Computed values

LDA predicts that In3Al3PSb5 [Pmm2] (remark: doubtful: it includes the strain energy of another functional's geometry) has a formation energy of 0.04 eV per atom.

PBEsol predicts that intermetallic MgScPt2Ga2 [P-3m1] has a formation energy of -0.87 eV per atom.

PBEsol gives Ga2AlPAs2 [P3m1] a formation energy of -0.38 eV per atom.

TM gives rubidium magnesium sodium telluride (RbMgNaTe2) [I-4m2] a formation energy of -0.97 eV per atom.

LDA predicts that PbMg2Zn2SeTe4 [Cm] (remark: doubtful: it includes the strain energy of another functional's geometry) has a formation energy of -0.52 eV per atom.

r2SCAN gives intermetallic ScAuAg [P4/mmm] a formation energy of -0.62 eV per atom.

r2SCAN gives Mg8Si3GeO16 [Pm] a formation energy of -2.99 eV per atom.

optB88-vdW gives WSbBi [C2/m] (remark: doubtful: it includes the strain energy of another functional's geometry) a formation energy of 0.28 eV per atom.

PET-MAD-S 1.6 (machine-learned potential) predicts that MgRuIn [Amm2] has a formation energy of -0.10 eV per atom.

r2SCAN gives CsKTeF6 [P312] a formation energy of -2.61 eV per atom.

PET-OMat-S (machine-learned potential) predicts that Ru9Co [P-6m2] has a formation energy of 0.03 eV per atom.

LDA predicts that BaNiF6 (barium hexafluoronickelate(IV)) [R-3m] has a formation energy of -2.81 eV per atom.

rVV10 predicts that Pd2SeS3 [P2_1] has a formation energy of -0.34 eV per atom.

r2SCAN-L gives strontium silicide (Sr2Si3) [Cmcm] (remark: doubtful: it includes the strain energy of another functional's geometry) a formation energy of -0.41 eV per atom.

r2SCAN predicts that barium calcium manganese oxide (BaCaMnO4) [Fmm2] has a formation energy of -2.72 eV per atom.

MACE-MPA-0 (machine-learned potential) predicts that intermetallic Ag2CuIn [P4/mmm] has a formation energy of 0.03 eV per atom.

r2SCAN predicts that potassium bismuth niobium oxide (KBi2NbO6) [R3] has a formation energy of -1.99 eV per atom.

HSE06 gives intermetallic Nb8CuNi3Pt12 [R-3m] (remark: doubtful: it includes the strain energy of another functional's geometry) a formation energy of -0.37 eV per atom.

Experimentally, PbMoO4 (I41/a) has a formation enthalpy of -1053 kJ/mol (298 K, Kubaschewski's thermochemical tables). r2SCAN+rVV10 predicts that PbMoO4 (lead molybdate) [I4_1/amd] has a formation energy of -1.99 eV per atom.

r2SCAN+rVV10 predicts that Sc3O [R-3c] (remark: doubtful: it includes the strain energy of another functional's geometry) has a formation energy of -1.63 eV per atom.

GAM gives strontium lanthanum copper germanide (SrLaCu2Ge12) [I4/mmm] (remark: doubtful: it includes the strain energy of another functional's geometry) a formation energy of 0.14 eV per atom.

PBEsol gives In2GaPAs2 [Imm2] a formation energy of -0.23 eV per atom.

r2SCAN+rVV10 predicts that C10H8ClP3 [P-1] (remark: doubtful: it includes the strain energy of another functional's geometry) has a formation energy of 0.07 eV per atom.

MS1 gives intermetallic Nb2MoAl [P4_2/mmc] a formation energy of -0.14 eV per atom.

BEEF-vdW predicts that GaBPAs [R3m] has a formation energy of -0.11 eV per atom.

PBEsol gives magnesium mercury telluride (MgHg2Te3) [Cmc2_1] a formation energy of -0.35 eV per atom.

rev-vdW-DF2 gives NbWMo2Te8 [Pmm2] a formation energy of -0.25 eV per atom.

r2SCAN predicts that silver mercury aluminum oxide (AgHgAl2O4) [P-6m2] has a formation energy of -2.14 eV per atom.

When PdTe (P63/mmc) is measured, the formation enthalpy is -39 kJ/mol (298 K). HSE06 predicts that PdTe (palladium monotelluride) [F-43m] has a formation energy of -0.22 eV per atom.

r2SCAN gives Pt7Ge3Si [P-6m2] a formation energy of -0.30 eV per atom.

LAK predicts that rubidium magnesium tin silicide (Rb4Mg2SnSi) [Amm2] has a formation energy of -0.06 eV per atom.

r2SCAN+rVV10 predicts that magnesium platinum phosphide (Mg2Pt5P2) [P4/mmm] has a formation energy of -0.73 eV per atom.